First-principles data

Crystal  Space group  System  Method  Cell volume per atom [Å3/atom]  measured
Mg7NiO8  P4/mmm  -  r²SCAN+U  9.3  -
BaGaN  C2/m  -  r2SCAN  23.6  -
Hg3Zn2Se4S  Imm2  -  r²SCAN+rVV10  25.5  -
CuGa5O8  F-43m  -  r²SCANh  10.2  -
Ca16MnZr15O48  P-1  -  r²SCAN0  12.6  -
Zn2Fe(PO4)2  P-3  -  r²SCAN+U  12.1  -
AgC6F5  Cmcm  -  r²SCAN+rVV10  12.5  volume = 13.15 Å³/atom (173 K, diffraction)
La4Bi2O  Cmcm  spin-unpolarized  r²SCAN+rVV10  29.6  -
La2Au5Ge3  Ibam  -  r2SCAN  21.3  -
Ti4Ga3C6  P63/mmc  -  r2SCAN  10.9  -
TaCuGe2  P4/nmm  -  r²SCAN+rVV10  14.9  -
Hf3TaN2  Cmcm  -  r2SCAN  14.8  -